First-principles data

[the Hubbard-I limit (on PBEsol, with multiplets scaled as the lanthanides' are)] trigonal UBe2C2 in P-3m1: valence of the f ion in the Hubbard-I limit = 4, VB → f electron transfer energy in the Hubbard-I limit = 1.4 eV
[r²SCAN+rVV10] orthorhombic K2CuNbS4 in Fddd: volume = 26 Å³ per atom [experiment: volume = 26.50 Å³/atom (diffraction)]
[PBE] trigonal Tl3Sb2Br9 in P321: volume = 40 Å³ per atom
[r²SCAN+U] LiMnCrO4 in Imma, element: Li: binding energy averaged over all Li atoms in the crystal = 4.91 eV per atom, average potential vs. Li metal for complete Li removal = 4.91 V, relative volume increase over the lattice with all lithium extracted = 2.3 %, decomposition energy after full lithium extraction (negative if stable) = 170 meV/atom, average voltage for complete lithium deintercalation = 4.91 V
[r²SCAN+U] cubic SrMnO3 in Pm-3m: volume = 11 Å³ per atom [experiment: SrMnO3 (P63/mmc): volume = 11.64 Å³/atom (diffraction)]
[r²SCAN+rVV10] tetragonal RbAlS2 in I-4: ρ = 2.90 g/cm^3, energy above the lowest-energy combination of other phases = 79 meV/atom, cohesive energy per atom = 4.14 eV per atom
[r2SCAN] MnCoPtAl in F-43m: net magnetic moment μ = 1.3 Bohr magnetons per atom
[r2SCAN] orthorhombic UWN2 in Pnma: ρ = 15.20 g/cm^3, cohesive energy per atom = 6.83 eV per atom, density of states at the Fermi energy = 0.55 per eV per atom
[HSE06] triclinic Hf4Ta2O13 in P-1: computed smallest direct gap = 5.13 eV, ρ = 10.61 g/cm^3, energy above the lowest-energy combination of other phases = 25 meV/atom
[r2SCAN] Cu3Cr3S4I4 in R3m: heat of formation = -0.5 eV per atom
[PBE] monoclinic Cr2VTe4 in C2/m: heat of formation = -0.2 eV per atom
[r²SCAN+rVV10] RuPSe in P21/c: volume = 16 Å³ per atom